Calculated properties

| Crystal | Space group | Case | Theory | Remark | Result | experiment |
|---|---|---|---|---|---|---|
| GeC3 | P-4m2, no. 115 | - | PET-OMat-S (machine-learned potential) | - | highest zone-center phonon frequency of the computed cell 991.8 1/cm | - |
| In2O3 (indium oxide) | C2/m, no. 12 | (100) surface plane, 12.9 Å film | PBE0+D3(BJ) | - | calculated direct gap Eg,dir 3.053 eV | bulk In2O3 (cubic, Ia-3): band gap 2.8 eV |
| CsCrS2(11-20) | R-3m, no. 166 | 3.7 Å film | r2SCAN | - | mean nearest-neighbour (NN) spacing 2.614 Å; film thickness (nucleus to nucleus) 3.074 Å; shortest nearest-neighbor distance 2.298 Å | - |
| TiAu2 | - | (001) film, about 13 Å thick, with Hg for the outermost Au | PBEsol | doubtful | magnetization M 0.16 μB per atom | - |
| Sn3N4 | P31c | Al substituting for Sn (site 1 of 2), 1 in 12 | LDA | doubtful | net spin magnetic moment per cell 0.000 μ_B; maximum site-projected spin moment 0.000 μ_B | - |
| C (carbon) | Fmmm, no. 69 | neutral monovacancy (Va_C), 24-atom cell, from the pure elements | LDA | doubtful: it includes the strain energy of another functional's geometry | E_form 8.24 eV | C (graphite, P63/mmc): vacancy formation energy 7 eV (experimental estimate) |
| ZnCdGeSiO6 | R3 | Al substituting for Si, 1 in 4 | r2SCAN | - | length of lattice vector a 4.977 Å; c-axis length 14.37 Å; mean dopant–neighbour distance over the 6 closest atoms 1.906 Å; volumetric strain based on volume per atom 0.585 % | - |
| Na3GdBr6 | R3, no. 146 | - | PBE | - | maximum site-projected spin moment 6.765 μ_B | - |
| NbSTe | - | sheet | PBEsol | doubtful: the average over energy may be far from the value at the Fermi level itself, and can even change the other way | density of states within about 0.4 eV of the Fermi energy 0.766 states/eV per atom | - |
| Pd2AgSn2 | P3m1, no. 156 | - | PBEsol | - | density of states within about 0.2 eV of the Fermi energy 0.327 states/eV per atom; polycrystalline shear modulus in the Voigt-Reuss-Hill approximation 34.33 GPa; Young's modulus (Voigt–Reuss–Hill average) 93.89 GPa; elastic constant C11 170.3 GPa; elastic constant C12 106.8 GPa; elastic constant C13 81.62 GPa | - |
| WRuO4 | Cmmm, no. 65 | - | PBEsol | - | average volume per atom 10.7 Å^3/atom | - |
| TiMoS4 | R3m, no. 160 | phosphorus substituting for sulfur (P_S) (site 2 of 4), 1 in 16 | r²SCAN+D3(BJ) | - | substitution energy E_sub 2.39 eV | - |
| BiPO4 (bismuth phosphate) | Cmcm, no. 63 | (001) surface plane, 14.4 Å film | SCAN | doubtful: it includes the strain energy of another functional's geometry | E_surf 0.42 J m-2 | - |
| ScAlO3 (scandium aluminate) | C2/m, no. 12 | (100) surface plane, 12.5 Å film | PBE | - | electron affinity 2.29 eV | - |
| W2Mo3(100) | C2/m, no. 12 | 19.2 Å film | PBEsol | - | calculated electronic band gap 0.00 eV | - |
| YScN2 | P4/mmm | (110) surface, 11.7 Å film | PET-OMAD-S (machine-learned potential) | - | E_surf 1.07 J m-2 | - |
| Ru2Al3 | I4/mmm, no. 139 | neutral vacant aluminum site (Va_Al) (next to 9 Al and 5 Ru), 45-atom cell | r2SCAN | - | density of states within about 0.4 eV of the Fermi energy 0.340 states/eV per atom | - |
| Sn2SiGe3 | P3m1, no. 156 | indium substituting for tin (In_Sn) (next to 4 Sn), 1 in 12 | PBE | - | calculated HOMO-LUMO gap 0.000 eV | - |
| Mo4W2CoIr | Pm, no. 6 | - | PBE | - | density of states within about 0.4 eV of the Fermi energy 1.135 states/eV per atom; spin polarization near the Fermi level -7.10 %; maximum site-projected spin moment 1.086 μ_B; mixing energy relative to Mo6CoIr and W6CoIr in the Pm-3 structure -3.978 meV atom⁻¹ | - |
| Sc3AlN4 | I4/mmm | Si substituting for Al, 1 in 4 | PBEsol | - | substitution energy E_sub 1.51 eV | - |
| RuRhCoAl3(010) | Amm2, no. 38 | 8.3 Å film | r2SCAN | - | E_surf 2.48 J m-2 | - |
| AsP3 | Cm, no. 8 | - | PET-OMAD-S (machine-learned potential) | doubtful: it includes the strain energy of another functional's geometry | heat of formation 0.04 eV/atom | - |
| Si4SnGe3 | P-43m, no. 215 | - | r2SCAN | - | highest zone-center phonon frequency of the computed cell 407.1 1/cm; mixing energy relative to SiSn and SiGe in the F-43m structure 33.11 meV atom⁻¹ | - |
| Ni3Cu3Sb2 | P-4m2, no. 115 | germanium substituting for antimony (Ge_Sb) (next to 8 Cu and 4 Ni), 1 in 8 | r2SCAN | - | density of states within about 0.4 eV of the Fermi energy 0.482 states/eV per atom | - |
| NiCuAl | P3m1 | neutral Al-on-Ni antisite, 27-atom cell | optB88-vdW | doubtful: the average over energy may be far from the value at the Fermi level itself, and can even change the other way | density of states within about 0.4 eV of the Fermi energy 0.517 states/eV per atom | - |
| BaCu2As2(100) | I4/mmm, no. 139 | 8.4 Å film | r²SCAN+D3(BJ) | - | electron work function 4.16 eV | - |
| GaAl2N3 | Imm2 | (010) surface, 9.4 Å film | HSE06@PBE | - | calculated direct gap Eg,dir 3.740 eV | GaAl2N3 (alloy, P63mc): band gap 4.87 eV (film, optical transmittance and reflectance) |
| TaCo2Al(110) | P4/mmm, no. 123 | 3.9 Å film | r2SCAN | - | electron work function 4.40 eV | - |
| neighborite (sodium magnesium fluoride) | - | (001) surface plane, 10.7 Å film | MACE-MPA-0 (machine-learned potential) | - | E_surf 0.67 J m-2 | - |
| CuPt-ordered In2AsSb(11-20) | - | 4.5 Å film | RPBE | - | IP 4.80 eV | - |
| Hf2ZrTiS8 | - | sheet | PBEsol | - | electron affinity 5.58 eV | - |
| CaAl2PbSi(11-20) | P3m1, no. 156 | 6.5 Å film | PET-OMat-S (machine-learned potential) | - | E_surf 0.55 J m-2 | - |